Computed values

| formula | symmetry | system | functional | volume [Å³/atom] | expt. |
|---|---|---|---|---|---|
| Ge2BiSb3Te8 | #6 | +0.75% biaxial strain parallel to (001) | rev-vdW-DF2 | 32 | - |
| ZrS2O6 | #205 | - | DFT-PBE | 17 | - |
| CoFeB | #69 | - | PET-OMat-S (machine-learned potential) | 9 | - |
| ordered Ga0.5Al0.5N | #156 | - | AM05 | 11 | - |
| Cu3Pd3Ge2 | #166 | at 4 GPa | DFT-PBE | 14 | - |
| niobium (Nb) | - | - | DFT-r2SCAN | 18 | volume 18.07 Å³/atom (diffraction) |
| CrZr2N | #194 | - | MACE-MPA-0 (machine-learned potential) | 16 | - |
| theta-tantalum nitride | - | -2.4% biaxial strain parallel to (0001) | DFT-PBE | 11 | unstrained TaN (P-6m2): volume 10.78 Å³/atom (diffraction) |
| h-boron nitride | - | -1.6% [11-20] uniaxial strain | rev-vdW-DF2 | 9 | unstrained BN (P63/mmc): volume 9.04 Å³/atom (diffraction) |
| Sn3HfS7Se | #6 | +1% [100] uniaxial strain | optB88-vdW | 24 | - |
| FeMn3P4 | #6 | +0.75% biaxial strain parallel to (010) | MACE-MPA-0 (machine-learned potential) | 11 | - |
| CrTi2N3 | #71 | +1.6% biaxial strain parallel to (001) | SevenNet-0 (machine-learned potential) | 9 | - |
| In2HgTe4 | #40 | - | DFT-PBEsol | 35 | In2HgTe4 (I-4): volume 33.81 Å³/atom (diffraction) |
| CuC5N3H4S | #4 | at 2 GPa | r2SCAN+D3(BJ) | 10 | CuC5N3H4S (P21) at ambient pressure: volume 12.08 Å³/atom (293 K, diffraction) |
| LiAsSe2 | Cc | - | PET-MAD-S 1.6 (machine-learned potential) | 23 | volume 21.74 Å³/atom (100 K, diffraction) |
| ZrCr2NbP4 | #6 | at 6 GPa | DFT-PBE | 15 | - |